First-principles data

[r2SCAN meta-GGA] pentavanadium octasulfide in C2/m, #12: largest site-resolved magnetic moment = 1.77 μB, net magnetization = 0.00 T, ferromagnetic stabilization energy relative to the lowest competing magnetic order = -3 meV per magnetic atom; vs measured: ordered moment 1.5 μB (for V, neutron diffraction)
[r2SCAN meta-GGA] inverse perovskite InTi3N: heat of formation = -0.98 eV/atom
[r²SCAN with the gap of VASP's r²SCAN, with independent particles] Sn3CrInZn7ON11 in Pmn2_1, #31, gap: own, wavelength: 193, period: 100, width: 30, height: 150: index of refraction of the film at 193 nm = 2.01, k (film, λ = 193 nm) = 1.26
[Boltzmann equation in r²SCAN] MgAlRhO4 in Imma, temperature: 300, grain: 20: direction-averaged lattice contribution to the thermal conductivity at room temperature from Boltzmann transport theory at the r2SCAN level = 46.12 W/(m K), lowest directional κ_L at room temperature (r2SCAN, phonon BTE) = 40.16 W/(m K), lattice thermal conductivity anisotropy ratio κ_max/κ_min at room temperature (BTE, r2SCAN) = 1.31, ⟨Γ/ω⟩ (phonon BTE, r2SCAN, 300 K) = 0.55 %, off-diagonal fraction κ_OD/κ_L at room temperature (BTE, r2SCAN) = 0.78 %, average lattice thermal conductivity at room temperature for a grain size of 20 nm (r2SCAN) = 9 W/(m K)
[HSE06 hybrid DFT] Ta3YO6 in P-62m, #189, temperature: 300: HSE06 κ_ph(300 K) along the crystallographic c axis from the Peierls–Boltzmann equation = 13.87 W/(m K)
[HSE06 hybrid DFT] SrTl2Sb4Si4O20 in P-31m, #162: calculated E_g (direct) = 4.42 eV
[an index that was given by hand] CaY3Se4 in Pm-3m, gap: HSE06, wavelength: 248, period: 100, width: 30, height: 150 (remark: with an index that was given by hand): 248 nm extinction ratio as a wire-grid polarizer = 56.3 dB, pass-axis transmittance of the wire grid at 248 nm = 41 %, index of refraction of the film at 248 nm = 2.82, k (film, λ = 248 nm) = 1.56
[HSE06 hybrid DFT] GaAuZn2Te4 in I-42m, #121: calculated E_g (direct) = 1.24 eV